First-principles data

| Crystal | Symmetry | Case | Functional | Remark | Result | measured |
|---|---|---|---|---|---|---|
| BaGe5 | P6/mmm | - | PBEsol | - | bulk modulus 55 GPa | - |
| ordered LaPd2Ga0.5Al1.5 | P-4m2 | uniaxial strain ∥ [001]: -3.6% | r2SCAN+SOC | - | calculated band gap 0.00 eV | - |
| NiPt3Si8 | Pm-3m | - | WC | - | density of states within about 0.4 eV of the Fermi level 0.326 states/eV per atom | - |
| Ba2Li6In | P-3m1 | uniaxial strain ∥ [0001]: +3% | r2SCAN | - | volume 29.7 Å³/atom | - |
| TiNi5 | Cmmm | - | SevenNet-l3i5 (machine-learned potential) | - | bulk modulus 184 GPa | - |
| Ni3CuAl6 | P3m1 | - | r2SCAN | - | volume 13.7 Å³/atom | - |
| CaRhSe3 | Cmcm | - | r2SCAN | - | density of states within about 0.2 eV of the Fermi level 0.502 states/eV per atom | - |
| Mo3NP | Cmcm | - | PBEsol | - | lowest optical phonon at the zone centre (negative if imaginary) -93.48 cm⁻¹ | - |
| Li3PO4 | I-42m | - | HSE06 | - | calculated smallest direct gap 8.593 eV | Li3PO4 (Pnma): optical gap = 8.16 eV (single crystal, 293 K, optical absorption edge at K = 100 cm-1) |
| B1 InAs | - | with the lattice vectors of InP | HSEsol | - | bulk modulus 125 GPa | InAs (6-coordinate, Fm-3m): bulk modulus = 40.6 GPa (high-pressure phase) |
| Ba5Cr2V3O14 | P1 | - | PBE+U | - | volume 14.9 Å³/atom | - |
| Hf8NiCo3 | P4/mmm | - | r2SCAN | doubtful: two programs disagree under PBEsol | net moment 0.30 μB/atom | - |
| CsBiS2 | R3m | with the lattice vectors of RbBiS2 | DD-RSH-CAM | - | calculated band gap 1.89 eV | unstrained CsBiS2 (β, CsSbS2 type, P21/c): band gap = 1.43 eV |
| Fe2Pd5 | C2/c | - | EAM (force field) | - | bulk modulus 186 GPa | - |
| Mg2LaBiO6 | R3 | R3 site ordering, fraction of unlike pairs = 50% | HSE12s | - | calculated band gap 2.03 eV | - |
| AlAg3 | Pm-3m | - | HSE06 | - | calculated band gap 0.00 eV | - |
| Cd2ScPd3 | P4/mmm | with the lattice vectors of Mg2ScPd3 | PBEsol | - | calculated band gap 0.00 eV | - |
| AuRh7 | Fm-3m | uniaxial strain ∥ [110]: -2.4% | r2SCAN | - | density 13.58 g/cm³; mean distance to the nearest neighbour 2.651 Å; shortest distance from Rh to its first shell of neighbours 2.651 Å; longest distance from Rh to its first shell of neighbours 2.723 Å; mean transverse strain 0.681 % | - |
| CsUAuSe3 | Cmcm | - | PBEsol | - | net moment 0.33 μB/atom | - |
| ordered Cd0.6Hg0.4Se0.2Te0.8 | R3m | - | HSE06 | - | energy of formation -0.48 eV/atom | - |
| ScHf2VC4 | P2/m | (010) plane strained biaxially by -1.5% | r2SCAN | doubtful | energy relative to the unstrained cell 9.017 meV/atom | - |
| LaFeNb2O7Br | P4/mmm | - | PBEsol | - | net moment 0.35 μB/atom | - |
| ScNi2 | Fd-3m | - | r2SCAN+rVV10 | - | density of states within about 0.2 eV of the Fermi level 0.682 states/eV per atom | - |
| CdIn4Se7 | C2/c | - | evGW0@r2SCAN | - | calculated smallest direct gap 1.122 eV | - |